Computed values

HSE06 hybrid DFT gives Pt2Ni (space group No. 139) a magnetic moment of 0.57 μB/atom.
HSE06 hybrid DFT gives cubic calcium metagermanate perovskite (space group No. 221) a cell parameter a of 3.731 Å, a density of 5.139 g/cc, an average nearest-neighbor distance of 2.020 Å and an average distance between Ca and its 12 nearest neighbours of 2.638 Å. When CaGeO3 (perovskite, Pnma) is measured, the density is 5.17 g/cm³.
r2SCAN meta-GGA predicts that ZrGa2-type TiAl2 has an average volume per atom of 15.7 Å^3/atom. Experimentally, it has a volume of 16.09 Å³/atom (diffraction).
SOGGA gives Cs2LaScCd2S6 (space group No. 12) (1/1 superlattice) a harmonic average of the effective mass of holes over crystal directions of 1.003 m0 and a median photon energy of the optical transitions of 5.470 eV.
DFT-LDA gives ordered CuAsSe0.5S0.5 (space group No. 26) (1/1 superlattice) an electronic DOS in a window of about ±0.4 eV centered on the Fermi energy of 0.127 states/eV per atom.
MACE-MPA-0 (machine-learned potential) gives Y2Ir2AlGa2 (space group No. 8) a θ_D^el of 285.7 K.
v2-sregTM gives Ni4Si (space group No. 87) an electronic DOS in a window of about ±0.4 eV centered on the Fermi energy of 1.168 states/eV per atom.
DFT (PBEsol) gives ordered AlSe0.5S0.5 (space group No. 65) (1/1 superlattice) a formation enthalpy of -0.65 eV atom⁻¹.
DFT (PBEsol) gives YNiCuCd (space group No. 160) an average volume per atom of 17.5 Å^3/atom.
HSE06 hybrid DFT predicts that LiSeAsS (space group No. 6) has a median photon energy of the optical transitions of 1.500 eV.
DFT (PBEsol) gives La2Lu2SiGeO (space group No. 107) (1/1 superlattice) a formation enthalpy of -1.43 eV atom⁻¹.
DFT (PBEsol) predicts that Sc3AsS2 (space group Immm) has an electronic DOS in a window of about ±0.4 eV centered on the Fermi energy of 0.437 states/eV per atom.
PET-OMat-S (machine-learned potential) gives Mg2Pt2AlGa (space group P-3m1) (2 + 2 superlattice) a G_VRH of 40.84 GPa, a Young's modulus E in the Hill approximation of 108.2 GPa, a ν (Hill average) of 0.325, a polycrystalline longitudinal sound velocity of 4.188 km/s, a transverse wave speed c_T in a polycrystalline solid of 2.133 km/s and a θ_D^el of 279.5 K.
PET-OMat-S (machine-learned potential) gives Al2SSe2 (space group No. 109) a stiffness matrix element C44 of 19.02 GPa, an ω_max(Γ) of the simulation cell of 481.5 cm-1, a ν (Hill average) of 0.216, a polycrystalline longitudinal sound velocity of 4.275 km/s, a transverse wave speed c_T in a polycrystalline solid of 2.572 km/s and a θ_D^el of 278.4 K.
DFT (PBEsol) predicts that ordered Nb2Se1.5S1.5 (space group No. 2) (2/2 superlattice) (remark: doubtful: the cells may differ in a second way, such as a distortion that only some of them made, so their differences needn't come from the stated change) has an electronic DOS in a window of about ±0.4 eV centered on the Fermi energy of 0.437 states/eV per atom.
HSE06 hybrid DFT predicts that molybdenum dinitride (space group No. 187) has an average volume per atom of 9.3 Å^3/atom.
r2SCAN+SOC gives Ti4IrCu (space group P4/mmm) an electronic DOS in a window of about ±0.4 eV centered on the Fermi energy of 0.618 states/eV per atom.
SCAN+rVV10 predicts that chalcopyrite MgSiP2 (space group I-42d) has a harmonic average of the effective mass of holes over crystal directions of 0.371 m0.
PET-OMat-S (machine-learned potential) gives LaAuCuGaSn (space group No. 28) (2/2 superlattice) a formation enthalpy of -0.57 eV atom⁻¹.
Stillinger-Weber (force field) gives CdZn2SeTe2 (space group C222) (remark: doubtful: it relaxed to a cell whose proportions differ from the given one's by over 8%) an average volume per atom of 26.1 Å^3/atom.
SevenNet-0 (machine-learned potential) gives AgAuCu2Co2Sn2 (space group No. 47) (2/2 superlattice) (remark: doubtful: it relaxed to a cell whose proportions differ from the given one's by over 8%) a formation enthalpy of 0.12 eV atom⁻¹.
DFT (PBEsol) gives FePd2Cu (space group P4/mmm) a formation enthalpy of -0.08 eV atom⁻¹.
AM05 gives Lu6InPbC2 (space group P4/mmm) (1 + 1 superlattice) an electronic DOS in a window of about ±0.4 eV centered on the Fermi energy of 0.287 states/eV per atom.
DFT-LDA predicts that WMoRuRh (space group P4mm) (1 + 1 superlattice) (remark: doubtful: it includes the strain energy of another functional's geometry) has a formation enthalpy of -0.07 eV atom⁻¹.